BaSO4 (Pnma): calculated and measured properties

Density
- calculated, hybrid DFT (HSE06): 4.39 g/cm³
- calculated, DFT-PBEsol: 4.53 g/cm³
- calculated, DFT (r2SCAN): 4.45 g/cm³
- calculated, r2SCAN+rVV10: 4.55 g/cm³
- experiment: 4.48 g/cm³ (baryte, 293 K)

Longitudinal speed of sound
- calculated, DFT (r2SCAN): 4.38 km/s
- experiment: 4.29 km/s (barite, isotropic polycrystalline average)

Transverse speed of sound
- calculated, DFT (r2SCAN): 2.13 km/s
- experiment: 2.27 km/s (barite, isotropic polycrystalline average)
- experiment: 2.22 km/s (barite)
- experiment: 2.258 km/s (295 K, Voigt-Reuss-Hill average of measured elastic constants)